Calculated properties

Calculations on Si₄C₃Ge (#215) with DFT-LDA yield a volume per atom of 12.3 Å³/atom.
With DFT-LDA, we obtain for ordered In₀.₅Ga₀.₅As (#8) (+1.5% biaxial strain in the (001) plane) a volume per atom of 25.3 Å³/atom.
With r²SCAN+rVV10, we obtain for RuCu₄ (#166) a volume per atom of 11.9 Å³/atom.
Calculations on Li₂InAsS₄ (#121) with DFT (PBEsol) yield a volume per atom of 20.6 Å³/atom.
Calculations on ZnGeP2 (P-4m2) (+1% biaxial strain in the (001) plane) with PET-MAD-S 1.6 (machine-learned potential) yield a volume per atom of 20.2 Å³/atom. Measurements on unstrained ZnGeP2 (I-42d) find a volume of 20.05 Å³/atom (diffraction).
Calculations on ordered Ga₀.₅Al₀.₅As₀.₇₅Sb₀.₂₅ (#5) (-3% biaxial strain in the (001) plane) with GFN1-xTB (tight binding) yield a volume per atom of 23.1 Å³/atom.
With PET-MAD-S 1.6+D3(BJ) (machine-learned potential), we obtain for ordered Cd₀.₅Zn₀.₅Se₀.₅Te₀.₅ (#24) a volume per atom of 28.0 Å³/atom.
With DFT (r2SCAN), we obtain for LaAgSeTe (#166) a volume per atom of 29.8 Å³/atom.
With SG4, we obtain for Mo₃Co₃Al₂ (#155) (at 8 GPa) a volume per atom of 12.7 Å³/atom.
With optB88-vdW, we obtain for PdCdF₆ (#148) a volume per atom of 13.4 Å³/atom. When it is measured, the volume is 13.40 Å³/atom (diffraction).
With EAM (force field), we obtain for tetra-auricupride (AuCu) a volume per atom of 14.1 Å³/atom. In the lab, it shows a volume of 14.39 Å³/atom (diffraction).
With DFT-LDA, we obtain for Sc₂Cd (#194) a volume per atom of 21.2 Å³/atom.
Calculations on TiAu₃ (#123) with vdW-DF3-opt2 yield a volume per atom of 17.1 Å³/atom.
Calculations on CeFe₂Si₂ (#139) with hybrid DFT (HSE06) yield a volume per atom of 14.7 Å³/atom.
Calculations on Cr2PdNi3P3 (Amm2) with DFT (PBEsol) yield a volume per atom of 11.4 Å³/atom.
With DFT (PBEsol), we obtain for Ag₂HgSnSe₄ (#121) a volume per atom of 27.3 Å³/atom. Experimentally, Ag2HgSnSe4 (Pmn21) has a volume of 27.13 Å³/atom (diffraction).
Calculations on WNb (#11) with PET-OMat-S (machine-learned potential) yield a volume per atom of 17.1 Å³/atom.
Calculations on Mg₃CdHg₂S₆ (#12) with DFT (PBEsol) yield a volume per atom of 23.9 Å³/atom.
Calculations on AgHg₂InS₄ (#121) with DFT-LDA yield a volume per atom of 24.0 Å³/atom.
With r²SCAN+D3(BJ), we obtain for δ-AuSn (-2.4% biaxial strain in the (0001) plane) a volume per atom of 21.8 Å³/atom. Experimentally, unstrained AuSn (P63/mmc) has a volume of 22.35 Å³/atom (diffraction).
Calculations on W₂RuAg (#65) with DFT (r2SCAN) yield a volume per atom of 15.3 Å³/atom.
Calculations on ordered Sn₂Te₂Se₀.₅S₀.₅ (#10) with vdW-DF2 yield a volume per atom of 34.2 Å³/atom.
Calculations on BeCu₂SnSeS₃ (#1) (at 10 GPa) with DFT (r2SCAN) yield a volume per atom of 17.3 Å³/atom.
Calculations on BaPdGe₃ (#107) with hybrid DFT (HSE06) yield a volume per atom of 21.7 Å³/atom.
With rVV10, we obtain for SeS (#1) (-1.5% biaxial strain in the (010) plane) (remark: doubtful: it relaxed to a cell whose proportions differ from the given one's by over 8%) a volume per atom of 25.1 Å³/atom.
With DFT (r2SCAN), we obtain for hollandite TiO₂ a volume per atom of 12.8 Å³/atom. Experiment gives TiO2 (P42/mnm) a volume of 10.41 Å³/atom (diffraction).
With DFT (r2SCAN), we obtain for Ca₃S₂Se (#164) (-3.6% biaxial strain in the (10-10) plane) a volume per atom of 23.0 Å³/atom.
With PET-OMat-S (machine-learned potential), we obtain for chalcopyrite MgSiP₂ a volume per atom of 21.2 Å³/atom. As measured, it has a volume of 20.65 Å³/atom (diffraction).
Calculations on KGaSnSeS₃ (#1) with hybrid DFT (HSE06) yield a volume per atom of 29.6 Å³/atom.
Calculations on CdIr₂Sn₂ (#164) with CHGNet 0.3.0 (machine-learned potential) yield a volume per atom of 20.2 Å³/atom.
With DFT (r2SCAN), we obtain for pseudocubic CdIn₂Se₄ a volume per atom of 29.3 Å³/atom.
Calculations on W3VC4 (Cmm2) with revTPSS yield a volume per atom of 10.0 Å³/atom.